DFT results

BiIn₂Al₂As₂Sb (Pmm2, #25) | PET-OMAD-S (machine-learned potential) | formation energy per atom: -0.12 eV/atom
Ti₂ZrHfSi₄ (Pmmm, #47) | DFT-r2SCAN | maximum distance from Ti to its first-shell neighbors: 2.948 Å
ZnGa2S4 (P-42m) | PBEsol+D3(BJ) | formation energy per atom: -0.84 eV/atom
Ti₆CN₅ (C2/m, #12), +2% biaxial strain in the (100) plane | DFT-r2SCAN | atomic volume: 9.9 Å^3/atom
SnHf₃O₈ (Cmmm, #65) | SevenNet-l3i5 (machine-learned potential) | atomic volume: 11.0 Å^3/atom
Ti₂ZrHfO₈ (C222, #21), +4.5% biaxial strain in the (001) plane | PW91 | calculated direct gap E_g,dir: 2.247 eV
SnIn₅AgCu (P4mm, #99), at 0.5 GPa | DFT-PBEsol | atomic volume: 21.9 Å^3/atom
TaBiC₂ (P3m1, #156) | PBE+D3(BJ) | mass per unit volume: 9.896 g/cm³ | average nearest-neighbour interatomic distance: 2.171 Å | unit-cell parameter a: 3.588 Å | lattice constant c: 18.70 Å | avg. 1NN shell distance (Ta site): 2.116 Å
MoGeSi (I4mm), +1.5% uniaxial strain along [001], other dimensions held | DFT-PBEsol | DOS near E_F (about ±0.2 eV): 0.155 states/eV per atom | mean magnitude of the group velocity on the Fermi surface: 4.346 10⁵ m/s | E_strained − E_unstrained: 3.973 meV atom⁻¹ | uniaxial stress (+ tensile, − compressive): 5.947 GPa
Ag₂Mg (P6₃/mmc, #194) | DFT-r2SCAN (remark: doubtful: it includes the strain energy of another functional's geometry) | formation energy per atom: -0.05 eV/atom
Sn₂CuAg (P3̄m1, #164) | DFT-PBEsol | DOS near E_F (about ±0.2 eV): 0.360 states/eV per atom | mean magnitude of the group velocity on the Fermi surface: 10.24 10⁵ m/s
HfSi2O6 (C2) | PET-OMat-S (machine-learned potential) | atomic volume: 16.2 Å^3/atom
chalcopyrite CuInSe2 (I-42d), -1% uniaxial strain along [001] | DFT-PBE | atomic volume: 25.4 Å^3/atom; vs measured: unstrained CuInSe2 (I-42d): volume 24.30 Å³/atom (293 K, diffraction)
Tl (P6₃/mmc, #194) | revPBE | calculated band-gap energy: 0.00 eV; vs measured: band gap 0 eV (a metal, no gap)
Pb₂SbVO₆ (Amm2, #38) | SCAN (remark: doubtful: it includes the strain energy of another functional's geometry) | formation energy per atom: -1.74 eV/atom
Cr2I2ClBr3, sheet, +1% biaxial strain in its plane | DFT-PBE (remark: doubtful) | electron affinity χ: 4.95 eV